Computed values

Li2BiNbO6 in Fm-3m was studied in HSE03, where its calculated minimum direct band gap equals 2.224 eV.
K2CdSe2O6 in R-3m was studied in HSE06@PBE, where its calculated minimum direct band gap equals 5.598 eV.
When MgZnO2 (alloy, P63mc) is measured, the band gap is 4.5 eV (film). MgZnO2 in R3m (-2.4% biaxial strain in the (0001) plane) was studied in PBE0@PBE, where its calculated minimum direct band gap equals 4.237 eV.
Within HSE06@PBE, silver diphosphide in P21/c (+2% biaxial strain in the (001) plane, other dimensions held) is found to have a calculated minimum direct band gap of 1.278 eV.
Within GW (G0W0 from PBEsol), Mg3ZnO4 in Pm-3m is found to have a calculated minimum direct band gap of 5.167 eV.
Within DFT-PBEsol, HfZr2SiO8 in C2/m (-3% uniaxial strain along [100], other dimensions held) is found to have a calculated minimum direct band gap of 2.725 eV.
Within HSE06@PBE, HfZrGeSiO8 in I-4 (+0.8% biaxial strain in the (001) plane) is found to have a calculated minimum direct band gap of 6.150 eV.
Within optB86b-vdW, 2H-SiGe is found to have a calculated minimum direct band gap of 0.392 eV.
Cd4S3Se in Pmm2 (-0.8% biaxial strain in the (001) plane) was studied in PBEsol0, where its calculated minimum direct band gap equals 2.167 eV.
potassium cuprate(III) in Cmcm was studied in r²SCAN0, where its calculated minimum direct band gap equals 4.336 eV.
CdPbO2 in P4mm was studied in HSE06@PBE, where its calculated minimum direct band gap equals 3.008 eV.
Within r²SCANh, trilithium arsenide in I4/mmm (on the lattice of Li3Sb) is found to have a calculated minimum direct band gap of 2.307 eV.
In experiments on InP (F-43m), the band gap is 1.3 eV (300 K). Within GW (G0W0 from PBE), zinc-blende InP in F-43m is found to have a calculated minimum direct band gap of 0.900 eV.
GeTiO4 in P-6m2 was studied in DFT-PBEsol (remark: doubtful), where its calculated minimum direct band gap equals 4.075 eV.
Within GW (G0W0 from PBEsol), GaY3N4 in P-43m is found to have a calculated minimum direct band gap of 1.160 eV.
SiCO4 in C2221 (-2.4% uniaxial strain along [001]) was studied in DFT-PBEsol, where its calculated minimum direct band gap equals 6.476 eV.
Within DFT-PBE, GaAl3PAs3 in Cm (-0.8% uniaxial strain along [010]) is found to have a calculated minimum direct band gap of 1.383 eV.
germanium carbide in R3m was studied in DFT-HSE06, where its calculated minimum direct band gap equals 4.341 eV.
rhombohedral potassium metaniobate was studied in PBEsol0, where its calculated minimum direct band gap equals 5.414 eV.
Within revPBE, HfZr2O6 in Immm is found to have a calculated minimum direct band gap of 3.736 eV.
Within HSEsol, a 2D slab of SnSSe (on the lattice of PtSSe) is found to have a calculated minimum direct band gap of 1.654 eV.
When unstrained CdF2 (Fm-3m) is measured, the smallest direct gap is 8.4 eV. Within GW (G0W0 from PBE), fluorite CdF2 in Fm-3m (-4.5% uniaxial strain along [110], other dimensions held) is found to have a calculated minimum direct band gap of 6.293 eV.
Within DFT-r2SCAN, Al2AsSb in P-4m2 is found to have a calculated minimum direct band gap of 1.056 eV.
Within DFT-HSE06, HfSSe in P3m1 is found to have a calculated minimum direct band gap of 2.418 eV.